We ran DFT-PBE on monoclinic GaAlSe3 [C2/m] and found that its V/N is 23.1 Å^3/atom. We ran DFT-r2SCAN on a sheet of CdWMoO6 and found that its DOS within ~0.2 eV of EF is 0.335 states/eV per atom. We ran DFT-r2SCAN on orthorhombic Fe3NiB2 [Cmcm] (ε_biax = +1% in the (001) plane) and found that its longest Fe bond length in the first coordination shell is 2.754 Å and its (001) out-of-plane strain is -0.900 %. We ran rigid-ion Morse (force field) on cubic barium zirconate [Pm-3m] (+2.4% uniaxial strain parallel to [111]) and found that its energy relative to the unstrained structure is 5.618 meV/atom and its tension-positive uniaxial stress is 5.100 GPa. When rhombohedral InGaNAs [R3m] (ε_biax = -1% in the (11-20) plane) is calculated with DFT-PBEsol, the (11-20) out-of-plane strain is 1.770 %. We ran DFT-r2SCAN on Hf2TiGeO8 [Cm] (-0.5% biaxial strain in the (001) plane) and found that its V/N is 12.9 Å^3/atom. We ran MACE-MPA-0 (machine-learned potential) on rhombohedral ordered In0.75Ga0.25As [R3m] (ε_biax = +0.8% in the (0001) plane) (remark: without LO-TO splitting) and found that its top zone-centre optical mode is 231 cm-1. We ran PBE+D3(BJ) on orthorhombic ordered NbW0.5Mo0.5S4 [Pmm2] (+3% strain along [100], no Poisson relaxation) (remark: doubtful) and found that its DOS within ~0.4 eV of EF is 0.436 states/eV per atom. When hexagonal Ta3AlC2 [P6_3/mmc] (-0.75% uniaxial strain parallel to [0001]) is calculated with DFT-r2SCAN, the V/N is 13.2 Å^3/atom. Experiment gives unstrained Ta3AlC2 (P63/mmc) a volume of 13.18 Å³/atom (293 K, diffraction). When tetragonal ThCr2Si2 [I4/mmm] (ε_biax = +2% in the (001) plane) is calculated with DFT-PBEsol, the (001) out-of-plane strain is -1.861 %. We ran DFT (LDA) on rhombohedral GeSi6 [R3m] (ε_biax = +1% in the (0001) plane) and found that its CBM effective mass is 0.27 m₀. We ran PET-OMAD-S (machine-learned potential) on tetragonal Sr2TiSnO6 [I4/m] (+1% uniaxial strain parallel to [001]) and found that its V/N is 12.5 Å^3/atom.